Calculations on orthorhombic VW3 (Immm, No. 71) with GGA-PBEsol (remark: without LO-TO splitting) yield an ω_max(Γ) of 299 1/cm.
Calculations on cubic ZnN (F-43m, No. 216) (fixed CoN cell) with PET-OMat-S (machine-learned potential) (remark: without LO-TO splitting) yield an ω_max(Γ) of 635 1/cm.
With GGA-PBEsol, we obtain for Pb2Si3Ge5 (R3m) (remark: without LO-TO splitting) an ω_max(Γ) of 371 1/cm.
Calculations on hexagonal TiAs (P-6m2, No. 187) (-1% (0001) biaxial strain) with LDA (remark: without LO-TO splitting) yield an ω_max(Γ) of 296 1/cm.
Calculations on BaCaPH (P63mc) with r²SCAN (remark: without LO-TO splitting) yield an ω_max(Γ) of 903 1/cm.
With optPBE-vdW, we obtain for BaNi2P2 (I4/mmm) (at 3 GPa) (remark: without LO-TO splitting) an ω_max(Γ) of 327 1/cm.
Calculations on LaCuSnS3 (P21/m) (-1% biaxial strain in the (001) plane) with r²SCAN (remark: doubtful: it relaxed to a cell whose proportions differ from the given one's by over 8%; without LO-TO splitting) yield an ω_max(Γ) of 300 1/cm.
With GGA-PBEsol, we obtain for monoclinic ordered Ga0.25Al0.75As0.5P0.25Sb0.25 (Pm, No. 6) (remark: without LO-TO splitting) an ω_max(Γ) of 404 1/cm.
Calculations on tetragonal AgYS2 (I41/amd, No. 141) with GGA-PBEsol (remark: without LO-TO splitting) yield an ω_max(Γ) of 298 1/cm.
With GGA-PBEsol, we obtain for ZrTi2MoGe2 (P4mm) (remark: without LO-TO splitting) an ω_max(Γ) of 369 1/cm.
Calculations on triclinic CuSeO3 (P-1, No. 2) (at 2 gigapascals) with r²SCAN+D3(BJ) (remark: not the ground state; without LO-TO splitting) yield an ω_max(Γ) of 814 1/cm.
With GGA-PBEsol, we obtain for orthorhombic MgHfN2 (Pnma, No. 62) (remark: without LO-TO splitting) an ω_max(Γ) of 738 1/cm.
With r²SCAN, we obtain for rhombohedral Ca2PtSe (R-3m, No. 166) (remark: without LO-TO splitting) an ω_max(Γ) of 255 1/cm.
Calculations on monoclinic ZrPt2S2Se4 (C2/m, No. 12) with HSE06+D3(BJ) (remark: without LO-TO splitting) yield an ω_max(Γ) of 328 1/cm.
Calculations on orthorhombic BeZnSe2 (Pmc21, No. 26) with GGA-PBEsol (remark: without LO-TO splitting) yield an ω_max(Γ) of 525 1/cm.
Calculations on orthorhombic ordered ZrTa0.5Nb0.5Ge (Immm, No. 71) (biaxially strained by +3% in the (001) plane, cell otherwise fixed) with GGA-PBEsol (remark: without LO-TO splitting) yield an ω_max(Γ) of 242 1/cm.
With MACE-MPA-0 (machine-learned potential), we obtain for tetragonal La2Zn2AsSbO2 (P4mm, No. 99) (remark: without LO-TO splitting) an ω_max(Γ) of 421 1/cm.
With GGA-PBEsol, we obtain for cubic Tl2SCl6 (Fm-3m, No. 225) (fixed Cs2SCl6 cell) (remark: without LO-TO splitting) an ω_max(Γ) of 333 1/cm.
Calculations on rhombohedral NiMn (R-3m, No. 166) with PET-OMat-S (machine-learned potential) (remark: without LO-TO splitting) yield an ω_max(Γ) of 296 1/cm.
With HISS, we obtain for tetragonal ScFeGa5 (P4/mmm, No. 123) (remark: without LO-TO splitting) an ω_max(Γ) of 312 1/cm.
Calculations on cubic CaAg2In (Fm-3m, No. 225) (at 1.5 gigapascals) with GGA-PBEsol (remark: without LO-TO splitting) yield an ω_max(Γ) of 210 1/cm.
Calculations on rhombohedral NaRhF6 (R-3, No. 148) with SevenNet-0 (machine-learned potential) (remark: doubtful: it relaxed to a cell whose proportions differ from the given one's by over 8%; without LO-TO splitting) yield an ω_max(Γ) of 598 1/cm.
With GGA-PBEsol, we obtain for tetragonal Fr2MoOI5 (I4mm, No. 107) (-1.5% strain applied along the [110] axis) (remark: not the ground state; without LO-TO splitting) an ω_max(Γ) of 962 1/cm.
Calculations on orthorhombic Ti2Cr (Cmcm, No. 63) (-2.4% strain applied along the [010] axis) with PET-MAD-S 1.6 (machine-learned potential) (remark: without LO-TO splitting) yield an ω_max(Γ) of 276 1/cm.
Calculations on orthorhombic LuCoC2 (Amm2, No. 38) ([001], [010] shear strain component = +1.5%) with HSE12 (remark: doubtful: the differences between the cells may be largely numerical noise or rounding; without LO-TO splitting) yield an ω_max(Γ) of 1397 1/cm.
Calculations on rhombohedral Al2Ni3As (R-3m, No. 166) with GGA-PBEsol (remark: without LO-TO splitting) yield an ω_max(Γ) of 420 1/cm.
Experimentally, CaO (Fm-3m) has a highest zone-centre phonon of 295 cm⁻¹ (infrared dielectric response). With LDA, we obtain for CaO (P63mc) (remark: without LO-TO splitting) an ω_max(Γ) of 488 1/cm.
Calculations on monoclinic TaSi4GeC4 (Cm, No. 8) with r²SCAN (remark: without LO-TO splitting) yield an ω_max(Γ) of 820 1/cm.
With MACE-MPA-0 (machine-learned potential), we obtain for B2 CoGa (+3% (111) biaxial strain) (remark: without LO-TO splitting) an ω_max(Γ) of 223 1/cm.
Calculations on trigonal LaInSi2 (P-3m1, No. 164) (biaxially strained by -4.5% in the (11-20) plane, cell otherwise fixed) with r²SCAN (remark: without LO-TO splitting) yield an ω_max(Γ) of 354 1/cm.
With GGA-PBEsol, we obtain for trigonal La3In2Ga (P-3m1, No. 164) (-0.75% strain applied along the [11-20] axis) (remark: without LO-TO splitting) an ω_max(Γ) of 145 1/cm.
With PET-OMat-S (machine-learned potential), we obtain for orthorhombic Zr2Co2Ag (Immm, No. 71) (fixed Zr2Co2Cu cell) (remark: without LO-TO splitting) an ω_max(Γ) of 304 1/cm.